Simulation summary

DFT-HSE06 predicts that the (100) tetragonal CaZn2Al2 surface (I4/mmm, tetragonal) (8.2 Å film) (remark: doubtful) has an average DOS within approximately ±0.2 eV of the Fermi level of 0.373 states/eV per atom.

DFT-HSE06 predicts that the (001) orthorhombic Ru2Ni surface (Cmcm, orthorhombic) (4.2 Å film) has an average DOS within approximately ±0.2 eV of the Fermi level of 0.826 states/eV per atom.

DFT-r2SCAN predicts that a neutral F interstitial in monoclinic Ga3AlN3As (Cm, monoclinic) (32-atom cell) has a largest displacement of a host atom of 0.241 Å.

r²SCAN+SOC gives the (001) orthorhombic Au2SnBi surface (Pmmn, orthorhombic) (7.8 Å film) a workfunction of 4.31 eV.

DFT (LDA) predicts that tetragonal TiNbAu8 (P4/m, tetragonal) (remark: doubtful: it includes the strain energy of another functional's geometry) has an enthalpy of mixing ΔH_mix from the I4/m end members TiAu4 and NbAu4 of 5.471 meV atom⁻¹.

DFT-HSE06 gives tetragonal YBiV2O8 (I-4m2, tetragonal) a theoretical E_gap of 4.14 eV. Experiment gives Bi0.5Y0.5VO4 (alloy, I41/amd) a band gap of 2.7 eV (diffuse reflectance onset).

SG4 gives the (010) surface of TiAl2 (Pmmn) (5.6 Å film) an average DOS within approximately ±0.2 eV of the Fermi level of 0.970 states/eV per atom.

DFT-r2SCAN predicts that the (010) monoclinic Si3C2Ge surface (Cm, monoclinic) (4.7 Å film) has a surface energy γ of 1.55 J/m2.